First-principles data

## MgZrPd2 [Cmmm], +1.5% biaxial strain in the (100) plane
PBEsol results
density of states within about 0.2 eV of the Fermi energy: 0.638 states/eV per atom
energy relative to the unstrained structure: 3.475 meV atom⁻¹
average in-plane stress (σxx + σyy)/2 (tensile > 0): 2.094 GPa

## rhombohedral MgZn4Se2Te3 [R3m], [11-20] axis strained uniaxially by +2%
r2SCAN results
cell length a: 4.233 Å
c-axis lattice parameter: 52.09 Å
volumetric mass density: 5.025 g/cm3
avg. NN distance rNN: 2.558 Å
d_min(Se–first shell): 2.454 Å
distance from Se to its farthest first-shell neighbor: 2.568 Å

## B1 zinc(II) oxide, [001] axis strained uniaxially by -0.75%
PBEsol results
volume per atom: 10 A^3/atom
expt.: unstrained ZnO (P63mc): volume = 11.80 Å³/atom (diffraction)

## NbAs2 [C2/m], started as C2/m
r2SCAN results
bulk modulus: 135 GPa

## monoclinic TaCu5Au4 [C2/m]
r2SCAN results
formation enthalpy: 0.0 eV atom⁻¹

## cubic Rb2CoF6 [Fm-3m]
r2SCAN+rVV10 results
net spin moment: 0.6 Bohr magnetons per atom

## In13C2 [R-3m]
PET-OMat-S (machine-learned potential) results
frequency of the lowest Γ-point optical mode (negative values denote imaginary frequencies): 21.94 cm⁻¹

## monoclinic CoCuAuAgSn4 [Cm]
PBEsol results
density of states within about 0.2 eV of the Fermi energy: 0.534 states/eV per atom
spin polarization near the Fermi level: -7.53 %
maximum spin magnetic moment on a single atom: 0.177 μ_B

## trigonal MgCd2Zn3S6 [P3m1], P3m1 chemical order, 21% hetero-pairs
HSE06 results
volume per atom: 22 A^3/atom

## PtNi2Ge4 [R-3m], -1.2% biaxial strain in the (0001) plane
PET-OMat-S (machine-learned potential) results
energy relative to the unstrained structure: 3.749 meV atom⁻¹
average in-plane stress (σxx + σyy)/2 (tensile > 0): -3.071 GPa

## monoclinic Ag4In2SnSb [Pm]
MACE-MPA-0 (machine-learned potential) results
remark: doubtful: it relaxed to a cell whose proportions differ from the given one's by over 8%
G_VRH: 8.28 GPa
VRH Young's modulus: 23.55 GPa
Voigt-Reuss-Hill Poisson ratio ν_VRH: 0.423
longitudinal wave velocity of the polycrystalline aggregate: 2.730 km/s
speed of sound (shear waves, polycrystal): 0.998 km/s
Debye temperature ΘD from the average sound velocity: 119.5 K

## orthorhombic manganese monophosphide [Pnma]
SevenNet-l3i5 (machine-learned potential) results
volume per atom: 12 A^3/atom
expt.: volume = 12.34 Å³/atom (diffraction)

## Cu3Au-type PtCu3, [110] axis strained uniaxially by -1.5%
r2SCAN+SOC results
remark: doubtful
mean Fermi velocity ⟨vF⟩: 5.153 10⁵ m/s

## rhombohedral In3Al5As3Sb5 [R3m]
r2SCAN0+SOC results
volume per atom: 28 A^3/atom

## rhombohedral MnFe3Ga4 [R3]
PBEsol results
net spin moment: 0.9 Bohr magnetons per atom

## tetragonal Y2SeO6 [I-42m]
HSE06+BSE results
ground-state direct-exciton binding energy: 1.506 eV
energy of the lowest optically active exciton: 5.197 eV
RI at 589 nm (incl. excitons): 1.972

## tetragonal Hf2CrPt [P4/mmm]
r2SCAN+rVV10 results
net spin moment: 0.2 Bohr magnetons per atom

## rhombohedral VSnO2 [R-3m]
PBEsol results
cell length a: 3.034 Å
c-axis lattice parameter: 20.04 Å
volumetric mass density: 6.285 g/cm3
avg. NN distance rNN: 2.098 Å

## Sn2Ge3Se2Te3 [Imm2], +3% uniaxial strain along [001]
r2SCAN results
mean transverse strain ε_trans: -0.555 %

## tetragonal MgPbSe2 [I-42d]
HSE06 results
formation enthalpy: -0.9 eV atom⁻¹

## cubic BaFeO3, [111] axis strained uniaxially by +1.2%
r2SCAN results
net spin moment: 0.8 Bohr magnetons per atom
expt.: unstrained BaFeO3 (cubic perovskite, Pm-3m): saturation moment per atom = 0.7 μB (powder, in a saturating field, magnetisation)

## Sn2Cd2SeTe3 [Cmmm]
r2SCAN results
volume per atom: 29 A^3/atom

## orthorhombic SnHg4SeTe4 [Imm2]
PBEsol results
formation enthalpy: -0.1 eV atom⁻¹

## C6H4F8N2O6 [P-1], -1.5% uniaxial strain along [100]
HSE06+D3 results
computed min. direct gap: 6.447 eV